Crystal & Symmetry & Case & experiment & Theory & Result \\
\hline
cubic tantalum carbide & - & N incorporated on the C sublattice, 1 out of 16 & - & DFT (PBE) & a 4.476 Å; ⟨d⟩ from the doped site to its 6 NNs 2.305 Å; ΔV/V (per-atom volumes) -0.135 % \\
sodium chloride & - & (001) facet, t_film = 8.4 Å & NaCl (Fm-3m): ionisation energy 8.54 eV (photoelectric threshold) & DFT (PBEsol) & valence band maximum below the vacuum level 6.7 eV \\
Na3LiAl4O8 & C2 & - & - & DFT (PBEsol) & direction-averaged hole mass mh (harmonic mean) 2.486 mₑ; Hill shear modulus 39.94 GPa; Young's modulus (Voigt–Reuss–Hill average) 102.9 GPa; maximum zone-centre vibrational frequency of the computational cell 865.1 cm-1; LiAlO2–NaAlO2 mixing energy (P41212 endmembers as reference) 17.30 meV atom⁻¹; νH 0.289 \\
Al3 Ge1 Pd2 Pt2 & P1 & - & - & r2SCAN meta-GGA & DOS within ~0.4 eV of EF 0.217 states/eV per atom \\
MgZnO2 & R-3m & under -1.5% of biaxial strain in the (0001) plane ({111} on the underlying cubic axes) & MgZnO2 (alloy, P63mc): band gap 4.5 eV (film) & r2SCAN+D4 & theoretical maximum bandgap in the neighbourhood of the Fermi energy 3.474 eV; theoretical occupied-unoccupied gap 3.474 eV \\
As1 In6 P5 & Cm & (010) facet, t_film = 6.3 Å & - & DFT (PBE) & theoretical band gap Eg 0.5 eV \\
As1 Ga3 P1 Sb1 & P3m1 & - & - & DFT (PBEsol) & DOS within ~0.4 eV of EF 0.052 states/eV per atom \\
Ba2 S1 Se3 & Pc & - & - & MACE-MPA-0+D3(BJ) (machine-learned potential) & atomic volume 32 Å³/atom \\
Nb1 Ta1 Te8 & P422 & (100) facet, t_film = 6.5 Å & - & DFT (PBE) & vacuum work function 4.6 eV \\
O4 Si1 Sn1 & P21/c & (010) facet, t_film = 4.6 Å & - & RPBE+D3 & electron affinity (EA) 5.5 eV \\
CrN & P-6m2 & (11-20) surface, 6.7 Å film & - & DFT (PBE) & vacuum work function 4.5 eV \\
SnCu & - & (10-10) film, about 7 Å thick, with Al for the outermost Sn & - & DFT (PBEsol) & vacuum work function 4.3 eV \\
FeB-type titanium monosilicide & - & (100) facet, t_film = 6.5 Å & - & WC & vacuum work function 2.7 eV \\
Al6 As3 P2 Sb1 & Cm & (010) facet, t_film = 6.1 Å & - & PET-OMat-S+D3(BJ) (machine-learned potential) & surface energy σ 0.9 J m-2 \\
3R-molybdenum disulphide & R3m & - & - & HSE06 hybrid DFT & theoretical band gap Eg 1.3 eV \\
As1 Ni2 Sb1 & P-6m2 & - & - & r2SCAN meta-GGA & DOS within ~0.4 eV of EF 0.488 states/eV per atom \\
Ag3 Au2 Cu1 Sn6 & R-3 & - & - & r2SCAN meta-GGA & ΔEf 0.0 eV atom⁻¹ \\
alpha-tin monosulfide & - & sheet, 5L & SnS (Pnma): ionisation energy 4.71 eV (single crystal, 300 K, XPS) & rev-vdW-DF2 & valence band maximum below the vacuum level 4.6 eV \\
HfZrSe2Te2 & Cm & sheet, 2 layers & - & PBE+D3(BJ) & average distance from each atom to its closest neighbor 2.735 Å; vertical distance between the top and bottom atoms 9.778 Å; mean interlayer distance 6.376 Å \\
monoclinic sodium hydroxide & - & (010) facet, t_film = 10.1 Å & - & r2SCAN+D4 & theoretical band gap Eg 3.3 eV \\
Ge1 Hf2 N8 Si3 & Cm & - & - & DFT (PBEsol) & theoretical band gap Eg 1.7 eV \\
Ni17 Th2 & P63/mmc & neutral Ni antisite on the Th site (18-fold site), 38-atom supercell, Th-rich conditions & - & DFT (PBEsol) & defect formation enthalpy ΔHf 5.5 eV \\
CaHgF2I2 & R-3m & - & - & DFT (PBEsol) & ΔEf -2.1 eV atom⁻¹ \\
La2SSe2 & P-6m2 & (11-20) surface, 4.6 Å film & - & DFT (PBE) & electron affinity (EA) 3.5 eV \\